Simulation summary

Compound  Symmetry  Case  Method  Remark  Result  measured
Ru2TaNbO8  No. 71  -  PBEsol  -  formation enthalpy -1.95 eV per atom  -
IrAl3  Pm-3m  (111) surface, 13.3 Å film  revPBE  -  workfunction 4.47 eV  -
CaCd2As2  No. 164  (11-20)-oriented surface, film 8.9 angstroms in thickness  PBE+D3  -  EA 3.87 eV  -
β-Si3N4  P63/m  neutral N vacancy (site 1 of 2), 28-atom cell, N-rich  PBE  doubtful: it includes the strain energy of another functional's geometry  formation enthalpy 5.33 eV  -
NiAs-type magnesium telluride  No. 194  (10-10)-oriented surface, film 7.2 angstroms in thickness  r²SCAN  -  calculated minimum direct band gap 2.367 eV  bulk MgTe (F-43m): band gap 3.5 eV (quoted in the Experimental column of Table 1)
InGa3PAs2Sb  No. 25  -  PBEsol  -  compression modulus 64 GPa  -
Ga8Se5Te2S  -  2D form  r²SCAN  -  CBM effective mass 0.20 mₑ  -
AgCu2Sn  No. 11  -  MACE-MPA-0 (machine-learned potential)  -  formation enthalpy 0.04 eV per atom  -
GeSiCSn  R3m  (11-20) surface, 3.8 Å film  PBEsol  doubtful: it includes the strain energy of another functional's geometry  surface energy γ 0.91 J m-2  -
nickel trialuminide  No. 65  -  PBEsol  -  a 5.200 angstrom; lattice constant b 7.510 angstrom; lattice parameter c 2.847 angstrom  -
MoSi2-type AlAu2  -  (001)-oriented surface, film 8.8 angstroms in thickness  PBEsol  -  surface energy γ 1.40 J m-2  -
WVS2Te2  No. 156  -  PBE+D3(BJ)  -  D(E) averaged from about 0.4 eV below to about 0.4 eV above EF 0.357 states/eV per atom; spin polarization ratio near the Fermi energy -28.85 %; maximum spin magnetic moment on a single atom 0.648 μB  -
C49 titanium disilicide  -  (100)-oriented surface, film 5.3 angstroms in thickness  PBEsol  -  ⟨dNN⟩ 2.502 angstrom; slab thickness d between the centres of the outermost atoms 3.964 angstrom; minimum atomic pair distance r_min 2.446 angstrom  -
bridgmanite (MgSiO3)  Pnma  -  LDA  -  a 4.909 angstrom; lattice constant b 6.863 angstrom; lattice parameter c 4.748 angstrom  a = 4.93, b = 6.899, c = 4.778 Å (diffraction, on the paper's own axes)
aluminum tantalate  No. 12  neutral Ta antisite on the Al site, 36 atoms per supercell  HSE06@PBE  -  calculated widest band gap in the vicinity of the Fermi level 4.002 eV; calculated occupied-unoccupied gap 1.726 eV  -
CuPt-type GaInAs2  -  (11-20)-oriented surface, film 6.2 angstroms in thickness  optB88-vdW  doubtful: it includes the strain energy of another functional's geometry  surface energy γ 0.63 J m-2  -
zinc-blende aluminum phosphide  -  neutral P antisite on the Al site, 54 atoms per supercell  PBE  doubtful  calculated widest band gap in the vicinity of the Fermi level 0.626 eV  undoped AlP (zincblende, F-43m): band gap 2.45 eV (298 K, indirect)
In2BrI  Amm2  -  LDA  -  directional harmonic mean hole mass ⟨1/mh*⟩⁻¹ 0.200 mₑ; shear modulus (VRH average) 11.09 GPa; E_VRH 29.02 GPa; Poisson's ratio (Voigt–Reuss–Hill average) 0.308; polycrystalline P-wave velocity 2.635 km s⁻¹  -
CdZn3S4  No. 38  (010)-oriented surface, film 14.0 angstroms in thickness  PBEsol  -  workfunction 4.90 eV  -
In5As3Sb2  No. 8  -  PBE  -  a 14.91 angstrom; lattice constant b 4.510 angstrom; lattice parameter c 11.03 angstrom; lattice parameter β (conventional cell) 119.6 deg  -
MgSc2Al  -  thin (110)-oriented layer, roughly 7 Å in thickness, outermost Mg sites occupied by Cd  PBE  -  D(E) averaged from about 0.2 eV below to about 0.2 eV above EF 1.079 states/eV per atom  -
B20 RuGe  No. 198  (001)-oriented surface, film 4.8 angstroms in thickness  r²SCAN+rVV10  -  workfunction 4.79 eV  -
Au  I4/mmm  -  EAM (force field)  -  cell volume per atom 16.9 Å3/atom  Au (Fm-3m): volume 16.96 Å³/atom (diffraction)
BaSrNF  No. 160  (11-20)-oriented surface, film 5.8 angstroms in thickness  HSE06@PBE  -  ionization potential (IP) 2.87 eV  -